- hexagonal Zr₃NiLiCuAl₃ in #190, 12 GPa: HSE06 hybrid DFT D(E) averaged from about 0.4 eV below to about 0.4 eV above EF 0.385 states/eV per atom
- cubic ordered Ta₀.₅Nb₀.₅W₀.₅Mo₀.₅ in #215: rev-vdW-DF2 D(E) averaged from about 0.4 eV below to about 0.4 eV above EF 0.721 states/eV per atom
- Nb2Fe3Co in P63/mmc, at 8 GPa: GGA-PBEsol D(E) averaged from about 0.4 eV below to about 0.4 eV above EF 1.278 states/eV per atom, spin polarisation of the electronic states near the Fermi level 8.30 %, maximum atom-resolved spin moment 0.833 μ_B, magnetocrystalline anisotropy per atom (positive favours an easy axis over an easy plane) 0.018 meV/atom, volumetric magnetocrystalline anisotropy Kmc (positive for easy axis, negative for easy plane) 0.237 MJ/m³, M_orb for the most magnetic atomic species 0.019 μ_B
- orthorhombic gold silver indium antimonide (Au₃AgIn₃Sb₂) in #20: GGA-PBEsol D(E) averaged from about 0.4 eV below to about 0.4 eV above EF 0.348 states/eV per atom, energy relative to the ordered I4̄m2 structure -5.850 meV/atom
- tetragonal Co-Ag-Al compound CoAg₆Al in #123, +2.25% biaxial (001) strain at constant perpendicular cell length: r2SCAN meta-GGA D(E) averaged from about 0.4 eV below to about 0.4 eV above EF 0.332 states/eV per atom, maximum atom-resolved spin moment 2.008 μ_B
- Au4In3Sb in P2/c: DFT-LDA D(E) averaged from about 0.4 eV below to about 0.4 eV above EF 0.338 states/eV per atom
- tetragonal ordered Ba₂.₅Sr₀.₅LaIn₄ in #139, (100) biaxial strain, ε = +1%: GGA-PBEsol D(E) averaged from about 0.4 eV below to about 0.4 eV above EF 0.738 states/eV per atom, strain energy per atom 1.627 meV/atom, direction-averaged in-plane stress σip (positive for tension) 0.745 GPa
- monoclinic copper tungsten sulfide (CuWS₄) in #13, 6 GPa: HSE06 hybrid DFT D(E) averaged from about 0.4 eV below to about 0.4 eV above EF 0.369 states/eV per atom
- tetragonal Sr₂FeO₃Cl in #129, lattice parameters set to Ca₂FeO₃Cl values: optB88-vdW D(E) averaged from about 0.4 eV below to about 0.4 eV above EF 0.384 states/eV per atom, spin polarisation of the electronic states near the Fermi level -70.40 %, maximum atom-resolved spin moment 3.447 μ_B; vs experiment: Sr2FeO3Cl (P4/nmm): ordered moment = 3.93 μB (for Fe, at 4 K, by neutron diffraction, on a powder)
- orthorhombic tungsten(IV) oxide (WO₂) in #60: TASK D(E) averaged from about 0.4 eV below to about 0.4 eV above EF 0.187 states/eV per atom
- orthorhombic chromium niobium vanadium oxide (Cr₂NbVO₈) in #47, lattice parameters set to Ti₂NbVO₈ values: DFT-LDA D(E) averaged from about 0.4 eV below to about 0.4 eV above EF 0.396 states/eV per atom, spin polarisation of the electronic states near the Fermi level 82.01 %, maximum atom-resolved spin moment 2.362 μ_B
- trigonal ordered V₃Te₀.₅Se₀.₅ in #143: vdW-DF3-opt2 D(E) averaged from about 0.4 eV below to about 0.4 eV above EF 0.661 states/eV per atom
- orthorhombic Sc₄SiPS₂ in #66: GGA-PBEsol D(E) averaged from about 0.4 eV below to about 0.4 eV above EF 0.264 states/eV per atom, energy relative to the ordered I4̄m2 structure 2.752 meV/atom
- orthorhombic Ag-Zn-Al compound Ag₂Zn₅Al in #55: vdW-DF2 D(E) averaged from about 0.4 eV below to about 0.4 eV above EF 0.310 states/eV per atom
- Mo3ReS8 in P-6m2: rev-vdW-DF2 D(E) averaged from about 0.4 eV below to about 0.4 eV above EF 0.293 states/eV per atom
- trigonal VWS₂Se₂ in #164: r2SCAN+D3(BJ)-ATM D(E) averaged from about 0.4 eV below to about 0.4 eV above EF 0.188 states/eV per atom, spin polarisation of the electronic states near the Fermi level -42.90 %, maximum atom-resolved spin moment 0.972 μ_B
- monoclinic TaMoRu₂Ni₂Si₆ in #8, +2% uniaxial strain parallel to [001]: GGA-PBEsol D(E) averaged from about 0.4 eV below to about 0.4 eV above EF 0.414 states/eV per atom, strain energy per atom 1.800 meV/atom, applied uniaxial stress (σ > 0 for tension) 1.916 GPa
- Ge6Si5C3 in Cm, -2% uniaxial strain along [001]: GFN1-xTB (tight binding) D(E) averaged from about 0.4 eV below to about 0.4 eV above EF 0.072 states/eV per atom
- monoclinic Ni-Pt-Ag-Cu compound NiPtAg₄Cu₁₀ in #6: MVS D(E) averaged from about 0.4 eV below to about 0.4 eV above EF 0.370 states/eV per atom
- triclinic molybdenum vanadium telluride (Mo₂VTe₄) in #2, lattice parameters set to Ti₂VTe₄ values: GGA-PBEsol D(E) averaged from about 0.4 eV below to about 0.4 eV above EF 0.797 states/eV per atom, maximum atom-resolved spin moment 1.973 μ_B
- orthorhombic gallium aluminum telluride (Ga₂AlTe₄) in #42: MVS D(E) averaged from about 0.4 eV below to about 0.4 eV above EF 0.190 states/eV per atom
- orthorhombic Sc-Hf-Zr-Ir compound Sc₃Hf₂ZrIr₆ in #65: BEEF-vdW D(E) averaged from about 0.4 eV below to about 0.4 eV above EF 0.613 states/eV per atom
- ScAu6Zn in Cm: HSE12s D(E) averaged from about 0.4 eV below to about 0.4 eV above EF 0.346 states/eV per atom
- trigonal bismuth niobium telluride (BiNb₂Te₃) in #164, lattice parameters set to BiSb₂Te₃ values: GGA-PBEsol (remark: doubtful: a control may not isolate what it is meant to, or may not be quite as described) D(E) averaged from about 0.4 eV below to about 0.4 eV above EF 0.565 states/eV per atom
- monoclinic tantalum platinum selenide (TaPt₃Se₈) in #12, -1.6% uniaxial strain parallel to [001]: DFT-LDA D(E) averaged from about 0.4 eV below to about 0.4 eV above EF 0.299 states/eV per atom
- monoclinic MnV₂S₂Se₂ in #12, all spins aligned parallel: MGGAC D(E) averaged from about 0.4 eV below to about 0.4 eV above EF 0.544 states/eV per atom, spin polarisation of the electronic states near the Fermi level 20.19 %, maximum atom-resolved spin moment 3.743 μ_B
- YIn2Hf3C5N in P1: GGA-PBEsol D(E) averaged from about 0.4 eV below to about 0.4 eV above EF 0.396 states/eV per atom
- cubic Zr-Au-In compound ZrAuIn in #215: optB86b-vdW D(E) averaged from about 0.4 eV below to about 0.4 eV above EF 0.829 states/eV per atom
- trigonal ordered Ta₀.₅Nb₀.₅N in #164: WC D(E) averaged from about 0.4 eV below to about 0.4 eV above EF 0.280 states/eV per atom
- orthorhombic vanadium tungsten germanide (V₃WGe₈) in #71: GGA-PBEsol D(E) averaged from about 0.4 eV below to about 0.4 eV above EF 0.412 states/eV per atom
- rhombohedral Nb-Pt compound Nb₆Pt₇ in #166: GGA-PBEsol D(E) averaged from about 0.4 eV below to about 0.4 eV above EF 0.849 states/eV per atom
- hexagonal Fe-Co-Ni compound FeCo₃Ni₃ in #176, (0001) biaxial strain, ε = -1.2%: HSE06 hybrid DFT D(E) averaged from about 0.4 eV below to about 0.4 eV above EF 0.363 states/eV per atom, spin polarisation of the electronic states near the Fermi level -42.07 %, maximum atom-resolved spin moment 3.215 μ_B